Simulation summary

At the r2SCAN+rVV10 level, the lanthanum tin selenide La12Sn5Se28 (space group P1, no. 1) shows a bulk modulus of 52 GPa. According to DFT (r2SCAN), the scandium nickel germanide Sc2Ni2Ge3 (space group Cmcm, no. 63) has a particle elongation (Gibbs–Wulff construction) of 1.07, an equilibrium morphology flatness of 1.1, an area fraction of the dominant facet family in the Wulff shape of 47 %, a weighted surface energy γ̄ (Wulff shape) of 1.30 J m⁻², a formation energy at a particle size of 5 nm of -0.547 eV atom⁻¹ and a Wulff crystal sphericity of 0.92. At the DFT (r2SCAN) level, a neutral vacancy on the N sublattice in yttrium tantalum nitride YTa2N4 (space group Cmcm, no. 63) shows a vacancy formation energy of the most electronegative element of 3.28 eV and a ΔM_tot per vacancy of 0.00 Bohr magnetons. At the r2SCAN (on a learned potential's structures, which DFT didn't relax again where its forces were small, with any size correction from that potential's own relaxations) level, the radium cobalt oxide Ra4CoO6 (space group R-3c, no. 167) shows an E_m(V_O) along the lowest-barrier path of 0.39 eV. At the r2SCAN+rVV10 level, the zirconium gallium carbide Zr4GaC2 (space group P6_3/mmc, no. 194) shows a computed E_gap of 0.00 eV. According to r2SCAN (on a learned potential's structures, which DFT didn't relax again where its forces were small, with any size correction from that potential's own relaxations), the hafnium tin oxide Hf3SnO8 (space group P2, no. 3) has an E_m (Cu_i, lowest-barrier path) of 0.428 eV. According to DFT (r2SCAN), Ti3P-type La3Ge (space group P42/n) has a heat of formation of -0.57 eV atom⁻¹. At the DFT (r2SCAN) level, the (001) face of zinc tantalum oxide Zn2Ta2O7 (space group C2/m, no. 12) shows a specific surface energy of 0.61 J m⁻². According to DFT (r2SCAN), LaMgTl intermetallic (space group P-62m, no. 189) has a shear modulus of 35 GPa and a Young modulus of 85 GPa. According to DFT (r2SCAN), the (110) surface of zinc-blende ZnS (space group F-43m) has a molecular CH4 adsorption energy (DFT, r2SCAN) of -0.10 eV. According to DFT (r2SCAN), Co3RuGa4 (space group Pmmm) has a total magnetic moment per atom of 0.00 μB/atom. According to DFT (r2SCAN), the vanadium aluminum boride VAlB (space group Cmcm, no. 63) has a cell volume per atom of 10.8 Å3/atom. At the r2SCAN+rVV10 level, černýite (copper cadmium tin sulphide) shows a shear modulus of 25 GPa and a Young modulus of 67 GPa. According to DFT (r2SCAN), SnV72Ge23N24 (space group Fmm2, no. 42) (remark: the magnetic order is undecided) has a highest magnetic moment on any atom of 0.69 Bohr magnetons, a magnetisation μ_0M of 0.01 T and a magnitude of the spin polarisation P at the Fermi energy of 2 %. At the DFT (r2SCAN) level, the zinc titanium tantalum oxide ZnTiTa2O8 (space group P2, no. 3) shows a bulk modulus of 193 GPa. At the a hydrogen-like model (on r2SCAN's band mass) level, Al substituting for Zn in chalcopyrite-type zinc silicon diphosphide (remark: a hydrogen-like estimate) shows an E_C − E_D of 0.04 eV and a deepest defect level measured from the nearest band edge of 0.04 eV. At the r2SCAN+rVV10 level, the lead titanium oxide PbTiO4 (space group I4_1md, no. 109) shows a shear modulus of 62 GPa and a Young modulus of 169 GPa. At the DFT (r2SCAN) level, the (043) face of ordered ZnTe0.0625Se0.9375 (space group Cm, no. 8) shows a specific surface energy of 0.36 J m⁻². At the DFT (r2SCAN) level, the hafnium niobium boride HfNb2B4 (space group Immm, no. 71) shows a cell volume per atom of 10.8 Å3/atom. At the DFT (r2SCAN) level, the (001) face of ordered ZnSe0.2S0.8 (space group I-4m2, no. 119) shows a specific surface energy of 0.71 J m⁻². At the DFT (r2SCAN) level, the (10-1) face of Mg3Au6In intermetallic (space group P2_1/m, no. 11) shows a specific surface energy of 0.78 J m⁻². At the DFT (r2SCAN) level, the (001) face of HgHf15C8N8 (space group P1, no. 1) shows a specific surface energy of 1.74 J m⁻². According to the study of doping limits (r2SCAN+rVV10, against HSE06's band edges), FeSbSe (space group P2_1/c, no. 14) has an n-type pinning energy below the CBM of -0.168 eV and a p-type Fermi level limit above E_v of 0.06 eV. At the HSE06 with spin-orbit coupling level, the magnesium platinum oxide MgPt3O6 (space group Cmmm, no. 65) shows a computed E_gap of 1.23 eV. At the HSEsol level, Al15BiAg16Te8Se24 (space group P1, no. 1) shows a cell volume per atom of 25.6 Å3/atom. At the G₀W₀@r2SCAN (with r2SCAN's spin-orbit coupling added) level, the barium bismuth indium sulfide Ba2BiInS5 (space group Cmc2_1, no. 36) shows a computed min. direct gap (G0W0, incl. SOC) of 2.89 eV and a computed difference between the direct and fundamental band gaps (G0W0+SOC) of 0.44 eV. At the DFT (r2SCAN) level, Ca4Zr4Ge7O25(CO3) (space group P1) (no spin) shows a D_calc of 4.25 g cm⁻³ and an atomization energy per atom of 5.92 eV atom⁻¹. At the r2SCAN, against HSE06's band edges level, interstitial N in zinc-blende CdS (space group F-43m) shows an E_C − E_D of 0.66 eV and a deepest defect level measured from the nearest band edge of 0.66 eV. At the hybrid DFT (HSE06) level, NaTl7S8O24F8 (space group Cm) shows a computed E_gap of 6.21 eV. According to PBEsol ΔSCF, scaled to measurement, the strontium lanthanum oxide Sr3La4O9 (space group Cc, no. 9) has an estimated E_abs (Ce³⁺, lowest 4f→5d) of 2.70 eV. According to r2SCAN+rVV10, Th4Ge3Se (space group I4/mmm) has a D_calc of 9.22 g cm⁻³, a decomposition energy (negative if stable) of -2 meV per atom, an atomization energy per atom of 6.22 eV atom⁻¹ and a DOS at the Fermi level of 0.41 per eV per atom. According to hybrid DFT (HSE06), the zinc molybdenum oxide Zn3Mo2O9 (space group P2_1/m, no. 11) has a total (electronic + ionic) dielectric constant of 9.4.